HSE06 predicts that NiVSi in P6_3/mmc has a frequency of the lowest Γ-point optical mode (negative values denote imaginary frequencies) of -49.00 1/cm.

PBEsol+SOC predicts that MnCrW2 in Fm-3m (at the lattice parameters of V2CrMn) has a net magnetization of 0.00 Bohr magnetons per atom.

HSE06 predicts that zircon-type lutetium vanadate (biaxially strained by +3% in the (001) plane) has an average volume per atom of 13.5 Å3/atom. When unstrained LuVO4 (I41/amd) is measured, the volume is 12.80 Å³/atom (298 K, diffraction).

PBEsol gives sodium monoxide (Na2O) in R-3m a formation energy from the elements of -1.13 eV/atom. When Na2O (anti-fluorite, Fm-3m) is measured, the formation enthalpy is -99.4 kcal/mol (298 K).

PBEsol gives hexagonal K3Bi in P63/mmc a lattice parameter along the a axis of 6.122 Å, a c-axis lattice parameter of 10.87 Å, a ρ of 3.070 g cm⁻³, an avg. NN distance rNN of 3.569 Å, a shortest Bi–neighbor distance in the first coordination shell of 3.535 Å and a largest Bi–ligand distance in the first coordination shell of 3.982 Å. When it is measured, a = 6.18, c = 10.93 Å (Na3As type) and the density is 2.98 g/cm³.

revTPSS gives SnCdSb2 in Amm2 (remark: doubtful: it includes the strain energy of another functional's geometry) a ΔE vs. I-42d order of 42.96 meV atom⁻¹.

PBEsol predicts that Pt6FeW in P4/mmm has a calculated energy gap of 0.00 eV.

PBEsol gives Ti4Nb3Ge4 in Immm a density of states N(E) averaged over approximately EF ± 0.4 eV of 0.731 states/eV per atom.

EAM (force field) gives PtAuPd6 in P4/mmm an elastic constant C44 of 68.88 GPa, a νH of 0.379, a speed of sound (longitudinal, polycrystalline) of 4.219 km s⁻¹, a polycrystalline transverse sound velocity of 1.862 km s⁻¹ and a ΘD (elastic) of 254.0 K.

r²SCAN predicts that Al4InAs4Sb in I-4m2 has a median energy of optical excitations of 4.443 eV.

HSE06 gives BeCs4AsP in R3m a formation energy from the elements of -0.43 eV/atom.

LDA gives Cd3MgS3Se in Pmmm a density of states N(E) averaged over approximately EF ± 0.2 eV of 0.125 states/eV per atom.

r²SCAN gives SnPb4S4Te in I4mm (+1% strain along [100], no Poisson relaxation) an avg. NN distance rNN of 2.833 Å, a shortest Te–neighbor distance in the first coordination shell of 3.156 Å and a largest Te–ligand distance in the first coordination shell of 3.216 Å.

r²SCAN+D3(BJ)-ATM+SOC gives W4Nb2C3N3 in P3m1 an average volume per atom of 10.5 Å3/atom.

PBEsol+DMFT predicts that SrFeBi2O6 in R3 (+3% uniaxial strain along [0001]) has a maximum PM-phase persistent d-shell moment of 4.711 μB and a largest instantaneous d-electron local moment of 4.740 μB.

r²SCANh predicts that SnIn2PbO6 in R-3 has a calculated smallest valence-to-conduction band gap at the same k-point of 3.118 eV.

PBEsol gives PtYCd2 in Cmcm (remark: without LO-TO splitting) an ω_max(Γ) of 167 1/cm.

r²SCAN gives Zn5Cu4 in I4/mmm (biaxially strained by +2% in the (001) plane) a perpendicular strain ε⊥ along the (001) normal of -3.146 %.

r²SCAN predicts that Sn2CsBr5 in I4/mcm (uniaxial strain ε = +1.5% along [110]) (remark: doubtful) has a CBM effective mass of 0.42 m_0.

CHGNet 0.3.0 (machine-learned potential) gives IrU in P2_1/c (uniaxial strain ε = +3% along [010]) an average volume per atom of 20.5 Å3/atom. Measurements on unstrained IrU (P21) find a volume of 20.57 Å³/atom (diffraction).

GW (G0W0@HSE06) gives ZnAg3KC6N6 in P312 (at the lattice parameters of KAg3CdC6N6) a calculated energy gap of 5.52 eV.

PET-OMat-S (machine-learned potential) predicts that BiYLa3Sb3 in Amm2 has a formation energy from the elements of -1.17 eV/atom.

BLYP predicts that FeAgClBr3 in P1 has a largest local magnetic moment (spin contribution) of 3.620 μB.

r²SCAN gives Hf2CrMn in Fm-3m a ΘD (elastic) of 311.8 K.